First-principles data

When SmScO3 (Pnma) is calculated with revPBE, the static dielectric constant ε0 is 29.6. As measured, it has a static permittivity of 24 (capacitance at room temperature). We ran RPBE on rocksalt barium monoselenide and found that its static dielectric constant ε0 is 15.4. As measured, BaSe (Fm-3m) has a static permittivity of 10.7.